zinc-blende cadmium sulfide, biaxially strained by -0.75% in the (111) plane | DFT-LDA | harmonic mean of the directional hole effective masses: 0.280 m0 | strain energy: 0.899 meV/atom | average in-plane stress (tensile positive): -0.811 GPa; vs measured: unstrained CdS (wurtzite, P63mc): hole mass 0.8 m_e
zinc-blende aluminum phosphide (#216), uniaxially strained by +0.8% along [001] | PBEsol on HSE06 bands+SOC | spherically averaged electron mobility μ$_{n}$ (300 K): 546.2 cm²/Vs | μ$_{e}$ along the stress axis at 300 K: 676.2 cm²/Vs | electron mobility μ$_{e}$ at 300 K averaged over directions normal to the stress axis: 481.2 cm²/Vs | direction-averaged hole drift mobility at 300 K: 110.0 cm²/Vs | μ$_{h}$ along the stress axis at 300 K: 100.4 cm²/Vs | average μ$_{h}$ normal to the stress axis at 300 K: 114.8 cm²/Vs; vs measured: unstrained AlP (zincblende, F-43m): electron mobility 80 cm²/(V s) (300 K, high-purity)
GaBAs2 (P-4m2) | DFT (PBEsol) | mean atomic volume: 17.8 Å³ per atom
YGaN$_{2}$ (#115), at a pressure of 5 GPa | r2SCAN meta-GGA | relative volume variation: -3.304 %
Sc3Rh2Au (P-3m1) | PET-OMAD-S (machine-learned potential) | polycrystalline transverse sound velocity: 2.001 km/s | Θ$_{D}$ (elastic): 261.3 K
MgZnSe2 (P3m1) | DFT-LDA | minimum optical phonon frequency ω$_{min}$ at the Γ point (imaginary modes negative): 51.24 cm-1
RuWMo$_{2}$ (#225) | DFT (PBE) | density of states within about 0.2 eV of the Fermi energy: 1.277 states/eV per atom | mean Fermi velocity ⟨v$_{F}$⟩: 3.636 10⁵ m/s
NiAs-type cobalt arsenide | r2SCAN meta-GGA | theoretical energy band gap: 0.00 eV; vs measured: CoAs (Pnma): band gap 0 eV (metallic, no gap)
wurtzite indium nitride, uniaxially strained by -1% along [0001] | PBE+D4 | mean atomic volume: 15.6 Å³ per atom; vs measured: unstrained InN (P63mc): volume 15.39 Å³/atom (diffraction)
AlB2-type titanium diboride | DFT (PBEsol) | density of states within about 0.2 eV of the Fermi energy: 0.126 states/eV per atom
rock-salt strontium sulfide (#225), biaxially strained by +0.75% in the (001) plane | GW (G0W0 from PBE) | theoretical energy band gap: 3.89 eV; vs measured: unstrained SrS (face-centred cubic, Fm-3m): band gap 4.3 eV
rock-salt RbI (Fm-3m) | HSE06 hybrid DFT | theoretical energy band gap: 4.84 eV; vs measured: band gap 6.1 eV (rocksalt)
ZrTi$_{2}$C$_{3}$ (#71) | DFT (PBEsol) | Θ$_{D}$ (elastic): 819.0 K
carobbiite (potassium fluoride) | GW (G0W0 from PBE) | theoretical energy band gap: 9.81 eV; vs measured: band gap 10.8 eV (rock salt, mostly low-temperature values)
zinc-blende gallium phosphide (#216) | WC | average electron effective mass: 0.32 m0; vs measured: electron mass 0.25 m_e (n-type, cyclotron mass, B along [100], pulsed-field cyclotron resonance)
zinc-blende BeSe (F-43m), +1.5% uniaxial strain along [111] | PET-OMAD-S+D3(BJ) (machine-learned potential) | average κ$_{L}$ at 300 K: 115.6 W m-1 K-1 | in-plane (⊥ c) lattice thermal conductivity at 300 K: 115.2 W m-1 K-1 | κ$_{L}$ along the c axis at 300 K: 116.4 W m-1 K-1 | average κ$_{L}$ at 300 K (isotopically pure): 253.2 W m-1 K-1
K (Im-3m) | DFT (PBEsol) (remark: doubtful) | nearest-neighbor distance averaged over all atoms: 4.513 Å | lattice parameter a: 5.211 Å | average of the 8 shortest interatomic distances from the K site: 4.513 Å; vs measured: a = 5.32 Å (bcc)
ScAg$_{2}$Al (#225) | DFT (PBEsol) (remark: without LO-TO splitting) | highest Γ-point phonon frequency: 239 cm-1
WGeSi (#43), lattice parameters set to TiGeSi values | r2SCAN meta-GGA | density of states within about 0.2 eV of the Fermi energy: 0.276 states/eV per atom | directionally averaged bare plasma frequency: 2.674 eV | orientationally averaged ρλ figure of merit: 30.57 10⁻¹⁶ Ω m²
TaNb (#221) | PET-OMat-S (machine-learned potential) | Voigt–Reuss–Hill shear modulus: 18.18 GPa | Young's modulus (Voigt–Reuss–Hill average): 52.74 GPa | elastic modulus C$_{11}$: 225.3 GPa | elastic modulus C$_{12}$: 152.9 GPa | elastic modulus C$_{44}$: 11.02 GPa | Voigt-Reuss-Hill Poisson ratio ν$_{VRH}$: 0.450
HfMoN (#156) | WC | density of states within about 0.2 eV of the Fermi energy: 0.305 states/eV per atom | mean Fermi velocity ⟨v$_{F}$⟩: 5.800 10⁵ m/s
TaWSi$_{4}$ (#123) | optB88-vdW | density of states within about 0.2 eV of the Fermi energy: 0.215 states/eV per atom
purple gold (AuAl$_{2}$), under biaxial strain of +1.6% in the (110) plane, other dimensions fixed | DFT (PBEsol) | nearest-neighbor distance averaged over all atoms: 2.623 Å | shortest Au nearest-neighbour distance: 2.623 Å | longest Au–neighbour distance in the first coordination sphere: 2.631 Å
zinc-blende ZnTe, uniaxially strained by +2% along [111] | PBE+D3 | mean atomic volume: 28.8 Å³ per atom; vs measured: unstrained ZnTe (F-43m): volume 28.22 Å³/atom (diffraction)
wurtzite zinc sulfide (#186), biaxially strained by +0.75% in the (0001) plane | DFT-LDA | strain energy: 0.951 meV/atom | average in-plane stress (tensile positive): 1.258 GPa
ScInN$_{2}$ (#156), under biaxial strain of +3.6% in the (0001) plane, other dimensions fixed | MACE-MPA-0 (machine-learned potential) | strain energy: 31.75 meV/atom | average in-plane stress (tensile positive): 8.556 GPa
antifluorite magnesium silicide, biaxially strained by +0.5% in the (110) plane | DFT-LDA | strain energy: 0.283 meV/atom | average in-plane stress (tensile positive): 0.678 GPa
antifluorite potassium telluride | DFT (PBE) | mean atomic volume: 46.4 Å³ per atom; vs measured: volume 45.15 Å³/atom (diffraction)
magnesium germanium nitride (#166) | DFT (PBEsol) | mean atomic volume: 9.5 Å³ per atom
BaS (Fm-3m), on the lattice of SrS | DFT (PBEsol) | nearest-neighbor distance averaged over all atoms: 2.984 Å | average of the 6 shortest interatomic distances from the Ba site: 2.984 Å
cubic aluminum arsenide | DFT (PBEsol) | average κ$_{L}$ at 300 K: 72.61 W m-1 K-1 | average κ$_{L}$ at 300 K (isotopically pure): 72.61 W m-1 K-1; vs measured: thermal conductivity 91 W/(m K) (300 K, handbook value)
gamma-titanium aluminide | PET-OMAD-S (machine-learned potential) | minimum optical phonon frequency ω$_{min}$ at the Γ point (imaginary modes negative): 267.6 cm-1